Simulation summary

## Rh [Fm-3m], +1% biaxial strain in the (110) plane
GFN1-xTB (tight binding) results
strain energy E_s: 3.592 meV atom⁻¹
half-trace of the in-plane stress tensor (compression negative): 3.145 GPa

## Mn2FePtNi2 [P4mm, No. 99]
PBEsol results
average DOS within approximately ±0.2 eV of the Fermi level: 0.744 states/eV per atom
spin polarisation of the electronic states near the Fermi level: -42.13 %
largest local spin magnetic moment μ_spin: 3.468 Bohr magnetons

## rutile magnesium fluoride [P42/mnm, No. 136], (110)-plane biaxial strain: +3%
LDA results
calculated direct gap E_g,dir: 6.365 eV
experiment: unstrained MgF2 (P42/mnm): band gap = 12.4 eV (reflectance)

## C24H16S2 [P21/c, No. 14], pressurized to 2 GPa
r2SCAN+D3(BJ) results
orientationally averaged effective hole mass (harmonic average): 2.216 m_0

## HfMo7 [P4/mmm, No. 123]
MACE-MPA-0 (machine-learned potential) results
K_0: 290 GPa

## Cd3Zn2Se3Te2 [Cm, No. 8], uniaxial strain ε = -2.25% along [100]
r2SCAN results
conduction-band effective mass: 0.10 m_0

## C4H8N10O8 [P-1, No. 2], pressurized to 4.5 GPa
r2SCAN+D3(BJ) results
remark: doubtful
conduction-band effective mass: 3.90 m_0

## C14H14N4O4 [P-1, No. 2]
r2SCAN results
remark: doubtful
conduction-band effective mass: 4.15 m_0

## ZrCu2Sn [P63/mmc, No. 194], (0001)-plane biaxial strain: -2.4%
SOGGA results
volume per atom: 15.9 Å³/atom

## TiMoS3Se [R3m, No. 160]
optB88-vdW results
calculated electronic band gap: 0.00 eV

## Nb4W2RhCu [R-3m, No. 166]
SevenNet-0 (machine-learned potential) results
Voigt–Reuss–Hill shear modulus: 20.65 GPa
E_Hill: 59.88 GPa
C11: 242.1 GPa
C12: 184.8 GPa
C13: 172.2 GPa
C33: 262.2 GPa

## TiCr2Ga5 [I4/mmm, No. 139]
r2SCAN results
remark: not the ground state
average DOS within approximately ±0.2 eV of the Fermi level: 0.381 states/eV per atom
spin polarisation of the electronic states near the Fermi level: 16.36 %
largest local spin magnetic moment μ_spin: 3.451 Bohr magnetons